Simulation summary

WC predicts that CsH2I [Pmmn] (remark: without LO-TO splitting) has a top optical phonon of 4150 cm⁻¹.

PET-OMAD-S (machine-learned potential) predicts that Ti2HfCN2 [Imm2] has a lowest optical phonon at the zone centre (negative if imaginary) of 192.6 cm⁻¹.

mBEEF predicts that zirconium disilicide [P6/mmm] has a calculated band gap of 0.00 eV. As measured, ZrSi2 (phase not stated) has a band gap of 0 eV (metallic, no gap).

HSE12 gives GeTiO4 [Cc] a lowest optical phonon at the zone centre (negative if imaginary) of 11.40 cm⁻¹.

SevenNet-0 (machine-learned potential) predicts that Y2InBiO7 [Ama2] has a volume of 14.0 Å³ per atom.

GGA-PBEsol gives CoNiIn2 [P4/mmm] a lowest optical phonon at the zone centre (negative if imaginary) of 114.0 cm⁻¹.

PBEsol+SOC predicts that Y4Ir2AgAuC2 [I4/mmm] has a calculated band gap of 0.00 eV.

SevenNet-0 (machine-learned potential) predicts that stannite-type CuMn2InSe4 [I-42m] (biaxial ε_∥ = -2.25%, (001) plane) (remark: without LO-TO splitting) has a top optical phonon of 201 cm⁻¹.

vdW-DF2 gives CoSiP2 [C2] a volume of 17.9 Å³ per atom.

optB88-vdW predicts that BaRaPb2F8 [P4/mmm] has a calculated band gap of 3.95 eV.

AM05 gives Hf5Cd [P4/mmm] ([100] axis strained uniaxially by -1%) a volume of 21.1 Å³ per atom.

HSE06 gives ZrV2Al2 [P4/mbm] a lowest optical phonon at the zone centre (negative if imaginary) of 90.56 cm⁻¹.

vdW-DF2 gives ordered Cd0.5Zn0.5Se [R3m] (biaxial ε_∥ = -2%, (0001) plane) a calculated band gap of 0.25 eV. In the lab, unstrained Cd0.5Zn0.5Se (alloy, F-43m) shows a band gap of 2.1 eV (experimental value quoted from Adachi's 2009 compilation).

OFR2 predicts that NbIr [P4/mmm] (-0.5% uniaxial strain along [100]) has a density of states within about 0.2 eV of the Fermi level of 0.803 states/eV per atom, a mean Fermi velocity of 6.240 10⁵ m/s, an energy relative to the unstrained cell of 0.528 meV/atom and a uniaxial stress, positive in tension of -1.889 GPa.

r²SCAN predicts that Be2C3 [Pnnm] has a lattice constant a of 4.753 Å, a lattice constant b of 5.477 Å, a lattice constant c of 3.146 Å, a density of 2.192 g/cm³, a mean distance to the nearest neighbour of 1.511 Å and a shortest distance from Be to its first shell of neighbours of 1.817 Å.

Stillinger-Weber (force field) predicts that ordered CdS0.75Se0.25 [Cm] (remark: without LO-TO splitting) has a top optical phonon of 376 cm⁻¹.

GGA-PBEsol gives TaFeIrZn [F-43m] a volume of 13.7 Å³ per atom.

WC predicts that BaSrFe2O6 [Fm-3m] has a net moment of 0.69 μB per atom.

LDA predicts that YInI4 [C2/m] has a volume of 39.3 Å³ per atom.

PBEsol+DMFT predicts that MnAu2Ga [Fm-3m] has a largest lasting moment of a d shell in the paramagnet of 3.801 μB and a largest instantaneous moment of a d shell of 3.895 μB.

optB88-vdW gives Au2InGaS4 [I-4] (at the lattice parameters of Ag2InGaS4) a calculated band gap of 0.00 eV.

LMBJ predicts that Pb2SnSe3 [Imm2] has a calculated band gap of 0.30 eV. Experimentally, Pb2SnSe3 (alloy, Fm-3m) has a band gap of 0.1 eV (film, doped, 2 K, infrared Landau-level magneto-spectroscopy).

HSE06 predicts that WTi5C4Si2 [P3m1] (remark: doubtful: it includes the strain energy of another functional's geometry) has an energy of formation of -0.84 eV per atom.

PET-OMat-S (machine-learned potential) predicts that CuAgB2S2Se2 [C2] has a volume of 16.8 Å³ per atom.